We ran r2SCAN+D3(BJ) on BiP3S6 (P21/m, monoclinic) and found that its ρ is 3.748 g/cm³, its average nearest-neighbor distance ⟨dNN⟩ is 2.252 angstrom, its length of lattice vector a is 11.55 angstrom, its length of lattice vector b is 3.524 angstrom, its c is 11.62 angstrom and its interaxial angle β in the conventional cell is 112.2 deg.
We ran rVV10 on ZnWS4 (C2/c, monoclinic) and found that its ρ is 4.682 g/cm³, its average nearest-neighbor distance ⟨dNN⟩ is 2.310 angstrom, its length of lattice vector a is 7.555 angstrom, its length of lattice vector b is 16.52 angstrom, its c is 5.636 angstrom and its interaxial angle β in the conventional cell is 130.4 deg.
When HfTaNbCu (F-43m) is calculated with r2SCAN meta-GGA, the ρ is 12.43 g/cm³, the average nearest-neighbor distance ⟨dNN⟩ is 2.818 angstrom, the length of lattice vector a is 6.508 angstrom and the ⟨d⟩ from the Cu site to its 8 NNs is 2.818 angstrom.
We ran DFT (PBEsol) on CaAuP (P63/mmc, hexagonal) and found that its ρ is 7.327 g/cm³, its average nearest-neighbor distance ⟨dNN⟩ is 2.672 angstrom, its length of lattice vector a is 4.230 angstrom, its c is 7.839 angstrom and its ⟨d⟩ from the P site to its 10 NNs is 3.003 angstrom. Measurements on it find a = 4.245, c = 7.87 Å (diffraction).
We ran r2SCAN meta-GGA on KHBr2 (R-3m) and found that its ρ is 2.279 g/cm³, its average nearest-neighbor distance ⟨dNN⟩ is 2.104 angstrom, its length of lattice vector a is 5.120 angstrom, its c is 19.25 angstrom and its average distance from the Br site to its first coordination shell is 1.698 angstrom.
We ran r2SCAN meta-GGA on YSc2AlInN5 (Cm, monoclinic) and found that its ρ is 5.521 g/cm³, its average nearest-neighbor distance ⟨dNN⟩ is 2.167 angstrom, its length of lattice vector a is 10.64 angstrom, its length of lattice vector b is 3.219 angstrom, its c is 7.864 angstrom and its interaxial angle β in the conventional cell is 119.3 deg.
We ran r2SCAN meta-GGA on Ag2GeSSe2 (Imm2, orthorhombic) and found that its ρ is 5.443 g/cm³, its average nearest-neighbor distance ⟨dNN⟩ is 2.399 angstrom, its length of lattice vector a is 3.902 angstrom, its length of lattice vector b is 12.10 angstrom, its c is 6.181 angstrom and its ⟨d⟩ from the Ag site to its 4 NNs is 2.619 angstrom.
When TiMoGe (P4/nmm, tetragonal) is calculated with r2SCAN meta-GGA, the ρ is 7.769 g/cm³, the average nearest-neighbor distance ⟨dNN⟩ is 2.595 angstrom, the length of lattice vector a is 3.592 angstrom, the c is 7.169 angstrom and the ⟨d⟩ from the Mo site to its 5 NNs is 2.625 angstrom.